At the DFT-PBEsol level, ordered AgGaS₁.₅Te₀.₅ in C2 (+0.75% biaxial strain in the (010) plane) shows a cell volume per atom of 23.0 Å^3/atom.

According to r2SCAN+rVV10, Sn2Sc2Se5 in P-3m1 has a cell volume per atom of 25.6 Å^3/atom.

According to rev-vdW-DF2, Al₂InP₃ in Immm has a cell volume per atom of 17.9 Å^3/atom.

According to DFT (r2SCAN), AuPt in P3̄m1 has a cell volume per atom of 16.4 Å^3/atom.

According to BEEF-vdW, PtCoW₂ in Pmm2 has a cell volume per atom of 14.6 Å^3/atom.

At the DFT (r2SCAN) level, ordered In₀.₄Al₀.₆As in R3̄m shows a cell volume per atom of 20.1 Å^3/atom.

According to PET-OMat-S (machine-learned potential), In₄BiNi in P4/mmm has a cell volume per atom of 26.2 Å^3/atom.

According to SG4, AgPS in Pnma has a cell volume per atom of 19.9 Å^3/atom.

At the PET-OMAD-S+D3(BJ) (machine-learned potential) level, PbSnSi₂O₈ in P2/m shows a cell volume per atom of 10.2 Å^3/atom.

According to SevenNet-l3i5 (machine-learned potential), Al₂GaAgIr₂Ti₃ in Amm2 has a cell volume per atom of 15.8 Å^3/atom.

At the r2SCAN+rVV10 level, cubic mercury(II) telluride in F4̄3m (+2% uniaxial strain along [111]) shows a cell volume per atom of 35.0 Å^3/atom. Experimentally, unstrained HgTe (F-43m) has a volume of 33.85 Å³/atom (diffraction).

According to PET-OMat-S (machine-learned potential), YBa₂AsO₆ in Fm3̄m has a cell volume per atom of 14.2 Å^3/atom.

At the r2SCAN0 level, inverse perovskite SnCa₃O (+0.75% biaxial strain in the (110) plane) shows a cell volume per atom of 22.5 Å^3/atom. As measured, unstrained SnCa3O (Pm-3m) has a volume of 22.59 Å³/atom (diffraction).

According to r2SCAN+SOC, Al₂Cu₂ZrY in P6̄m2 has a cell volume per atom of 18.4 Å^3/atom.

At the PET-MAD-S 1.6 (machine-learned potential) level, HfTiGe2O8 in I-4 shows a cell volume per atom of 9.9 Å^3/atom.

According to hybrid DFT (HSE06), PdLaGe₂Si in I4mm (+2% biaxial strain in the (100) plane) has a cell volume per atom of 19.9 Å^3/atom.